| Formula | Space group | System | expt. | Theory | Remark | Result |
|---|---|---|---|---|---|---|
| Pb3SO6 | - | sheet | - | PBEsol | - | harmonic mean of the directional hole effective masses 1.215 mₑ |
| ordered Hf$_{0.25}$Ti$_{0.75}$O$_2$ | Cm | -0.75% biaxial strain in the (001) plane | - | PET-OMAD-S (machine-learned potential) | - | strain energy per atom 1.404 meV atom⁻¹; average in-plane normal stress (+ tensile, − compressive) -2.340 GPa |
| In4PAs3 | Amm2 | - | - | PET-MAD-S 1.6 (machine-learned potential) | - | relative energy vs. Pmm2 ordering 1.782 meV atom⁻¹ |
| 3R-MoS2 | R3m | at 0.5 GPa | MoS2 (R3m) at ambient pressure: volume 17.68 Å³/atom (diffraction) | GFN1-xTB (tight binding) | doubtful: it relaxed to a cell whose proportions differ from the given one's by over 8% | mean atomic volume 17.6 A^3/atom |
| Al$_4$P$_3$N | P$\bar{4}$3m | - | - | GW (G0W0 from PBE) | - | computed band gap 1.21 eV |
| La2ScAlO6 | P4/mmm | - | - | PBEsol | - | lowest zone-centre optic mode frequency (negative when imaginary) -193.7 1/cm |
| HfSi$_2$GeO$_8$ | Pm | - | - | SevenNet-l3i5 (machine-learned potential) | without LO-TO splitting | maximum zone-center phonon frequency (no LO-TO splitting) 1072 1/cm |
| InGa$_2$N$_3$ | C222$_1$ | - | - | r2SCAN | - | computed band gap 1.13 eV |
| ordered W$_{0.5}$Mo$_{0.5}$Co$_3$ | P$\bar{6}$m2 | +1% biaxial strain in the (0001) plane, other dimensions held | - | LDA | - | computed band gap 0.00 eV |
| CaRuO2Te | P4/mmm | - | - | PBE | - | mean atomic volume 18.2 A^3/atom |
| Sr3CoFe2O6 | P4/mmm | - | - | SevenNet-l3i5 (machine-learned potential) | - | lowest zone-centre optic mode frequency (negative when imaginary) 74.43 1/cm |
| Zn$_2$Ga$_3$AlO$_8$ | R$\bar{3}$m | - | - | PBEsol | - | formation enthalpy -2.07 eV atom⁻¹ |